Calculated properties

ScGaAl2N4 (space group Pm), -0.5% biaxial strain in the (100) plane by DFT-PBEsol => mean atomic volume 11.5 Å^3/atom
tetragonal Ag2 Cd1 Ge1 S4 (space group I-4) by DFT-PBEsol => min. optical phonon freq. at Γ (imag. as negative) 28.12 cm⁻¹
cubic Ca1 Cu1 Ga1 Y1 (space group F-43m) by WC => DOS within ~0.2 eV of EF 0.607 states/eV per atom, average electron speed at the Fermi level 4.665 10⁵ m/s
orthorhombic ordered Mg0.25Cd0.75Se0.5S0.5 (space group Cmm2) by r²SCAN+D3(BJ)-ATM => hole eff. mass (directional harmonic avg.) 0.426 m_e, maximum zone-centre vibrational frequency of the computational cell 332.8 cm⁻¹, ΔE_mix vs. P-43m MgCd3S4 and P-43m MgCd3Se4 5.713 meV atom⁻¹
Ta2Ru2RhCo3 (space group C2/m) by DFT (r2SCAN) => DOS within ~0.2 eV of EF 0.865 states/eV per atom
wurtzite GaAs (space group P63mc), -1% biaxial strain in the (11-20) plane by SCAN0 => theoretical lowest direct bandgap 2.159 eV; vs measured: unstrained GaAs (zincblende, F-43m): band gap = 1.42 eV (300 K, spectroscopic ellipsometry)
trigonal C6 Mo3 Nb1 Ta2 (space group P-3m1) by mBEEF (remark: doubtful: it includes the strain energy of another functional's geometry) => E_f -0.17 eV per atom
cubic As1 Cu3 (space group Pm-3m), under 3 GPa by DFT (LDA) => mean atomic volume 12.0 Å^3/atom; vs measured: As1 Cu3 (P-3c1) at ambient pressure: volume = 13.48 Å³/atom (diffraction)